DFT-HSE06 predicts that orthorhombic P3 S1 Sc4 (Cmmm) has a bulk modulus of 106 GPa. DD-RSH-CAM gives monoclinic Cu1 Nb1 O3 (C2/m) (biaxial ε∥ = +1.5%, (100) plane) a calculated smallest direct gap of 3.130 eV. In the lab, unstrained Cu1 Nb1 O3 (C2/m) shows a smallest direct gap of 2.09 eV (powder, diffuse reflectance). DFT-r2SCAN gives LaPdAg2 (R3m) a density of 8.524 g/cm³, a mean distance to the nearest neighbour of 2.837 Å, a lattice constant a of 4.649 Å, a lattice constant c of 14.40 Å and a mean distance from the Ag site to its first shell of neighbours of 2.919 Å. DFT (LDA) predicts that orthorhombic As1 B1 Ga1 Sb1 (Pmm2) has a transverse speed of sound in a polycrystal of 3.000 km/s and an elastic Debye temperature of 366.7 K. TASK predicts that tetragonal Al1 Cu2 In1 Te4 (I-42m) has a hole mass (harmonic mean over directions) of 0.271 m_e. DFT-HSE06 predicts that TaNi4Al5 (P4/mmm) has a density of states within about 0.2 eV of the Fermi level of 0.283 states/eV per atom. DFT-r2SCAN gives orthorhombic C2 N2 Nb3 W1 (Pmm2) a calculated band gap of 0.00 eV. DFT-PBEsol predicts that AgIF6 (Fm-3m) has a volume of 21.1 Å³ per atom.